Calculated properties

| crystal | space group | functional | net magnetic moment μ [μB per atom] | lab value |
|---|---|---|---|---|
| Rb4Mg3MnF12 | Im-3m, no. 229 | r2SCAN+U | 0.25 | - |
| Y12Co5Ag | Immm | r2SCAN | 0.00 | - |
| HfTa2Te6 | C2/m, no. 12 | r2SCAN+rVV10 | 0.07 | - |
| SrFe2AmO6 | Pmn21 | r2SCAN+U | 0.50 | - |
| Fe2Ge3 | Pcca, no. 54 | r2SCAN | 0.00 | - |
| K2TlPbCl6 | P21/c, no. 14 | r2SCAN+rVV10 | 0.00 | - |
| Ti5Mn7 | P-3m1, no. 164 | r2SCAN | 0.63 | - |
| KCe2Te6 | Amm2, no. 38 | r2SCAN+rVV10 | 0.00 | - |
| Rb2SrNp2O7 | I4/mmm, no. 139 | r2SCAN+U | 0.00 | - |
| Ba2Mn(BO3)2 | C2/m | r2SCAN+U | 0.00 | - |
| marcasite CoS2 | - | r2SCAN | 0.33 | CoS2 (cubic pyrite, Pa-3): saturation moment per atom 0.3 μB |
| LiNpCl6 | R-3, no. 148 | r2SCAN+rVV10 | 0.25 | - |
| BaNi2(AsO4)2 | R-3, no. 148 | r2SCAN+U | 0.00 | - |
| Sc5Si3 | I4/mcm, no. 140 | r2SCAN | 0.24 | - |
| Ba2La2Sb2O | I4/mmm, no. 139 | r2SCAN+rVV10 | 0.07 | - |
| LaMg2Ni9 | R-3m | r2SCAN | 0.27 | - |
| Hg2PuF8 | C2, no. 5 | r2SCAN | 0.36 | - |
| RaLa3Ni2O8 | Amm2, no. 38 | r2SCAN+U | 0.21 | - |
| CaMn6AlGe5 | Cm, no. 8 | r2SCAN | 0.00 | - |
| MnAuAl | P4/mmm, no. 123 | r2SCAN | 1.22 | - |
| Na2Cu2US4 | C2/m, no. 12 | r2SCAN | 0.00 | - |
| Tl3In3USe8 | R-3m, no. 166 | r2SCAN+rVV10 | 0.00 | - |
| γ′-Fe3NiN | - | r2SCAN | 1.77 | saturation moment per atom 1.43 μB (powder) |
| ZrV2O6 | Cm, no. 8 | r2SCAN+U | 0.00 | - |
| MnSeO4 | Cmcm, no. 63 | r2SCAN+U | 0.00 | - |
| BaCuV2O7 | Pnma, no. 62 | r2SCAN+U | 0.09 | - |
| Mo6Fe3PtN2 | P21 | r2SCAN | 0.65 | - |
| ScVCu4Al2 | I41/amd, no. 141 | r2SCAN | 0.00 | - |
| CaScGe2 | Amm2, no. 38 | r2SCAN | 0.00 | - |
| V2RhGa | P4/mmm, no. 123 | r2SCAN | 0.00 | - |
| Sc6ZrSe8 | Fm-3m, no. 225 | r2SCAN | 0.00 | - |
| WCrMn2Fe2Al2 | P-4m2 | r2SCAN | 0.00 | - |